Computed values

Compound & Symmetry & Case & lab value & Functional & Remark & Result \\
\hline
Y$_4$SbBi$_3$ & P2/c, No. 13 & neutral Sb-site vacancy (VSb), 32-atom supercell & - & HISS & doubtful: the average over energy may be far from the value at the Fermi level itself, and can even change the other way & N(E) within ~0.4 eV of E$_F$ 0.147 states/eV per atom \\
PdAu$_6$In$_2$ & C2/m, No. 12 & (0 0 1) face, 8.0-Å-thick slab & - & HSE06 & doubtful: it includes the strain energy of another functional's geometry & γ$_{surf}$ 0.99 J/m² \\
Nb$_4$AlC$_2$As & P$\bar{6}$m2, No. 187 & neutral As-site vacancy (VAs), 32-atom simulation cell, with respect to the elemental phases & - & optB86b-vdW & doubtful: it includes the strain energy of another functional's geometry & formation energy E$_f$ 2.34 eV \\
TiMnFePt & F$\bar{4}$3m, No. 216 & - & - & PET-OMat-S (machine-learned potential) & - & lowest zone-centre optic mode frequency (negative when imaginary) 162.6 cm^-1 \\
V$_3$Ru & Cmcm, No. 63 & - & - & LDA (VWN) & - & calculated E$_g$ 0.00 eV \\
CaPt$_7$Sb$_2$P$_2$ & I4/mmm, No. 139 & neutral Sb antisite on the Pt site (SbPt) (6-fold site), 24-atom simulation cell, with respect to the elemental phases & - & PBEsol & - & formation energy E$_f$ 1.98 eV \\
Ti3S5Te & P3m1 & - & - & HSE06+D3(BJ) & - & N(E) within ~0.4 eV of E$_F$ 0.222 states/eV per atom \\
Zr4Nb4BiSb3 & Amm2 & - & - & r2SCAN & - & atomic volume 21.5 Å^3/atom \\
Mg$_2$AgAlS$_4$ & I$\bar{4}$2m, No. 121 & Fe-for-Mg substitution (FeMg), site fraction 1/16 & - & GAM & - & net μ$_{spin}$ per cell 4 μ_B; largest single-site spin moment (m$_{max}$) 3.437 μ_B \\
β-indium(II) selenide & - & Cd-for-Se substitution (CdSe), site fraction 1/16 & InSe (P63/mmc): band gap = 1.34 eV (as the energy of the lowest free exciton, at 17 K, by optical absorption, on a single crystal) & HSE06+D3(BJ) & doubtful & calculated maximum bandgap in the neighbourhood of the Fermi energy 0.614 eV \\
Cs$_2$TeCl$_4$I$_2$ & I4/m, No. 87 & neutral Cl antisite on the I site (ClI), 36-atom simulation cell, with respect to the elemental phases & - & r2SCAN & - & formation energy E$_f$ -0.61 eV \\
D022 VPt$_3$ & I4/mmm, No. 139 & Sb-for-vanadium substitution (Sb$_{\mathrm{V}}$), site fraction 1/8 & - & HSE06 & - & N(E) within ~0.4 eV of E$_F$ 0.577 states/eV per atom; spin polarization ratio near the Fermi energy 26.32 %; net μ$_{spin}$ per cell 9.388 μ_B; largest single-site spin moment (m$_{max}$) 1.938 μ_B \\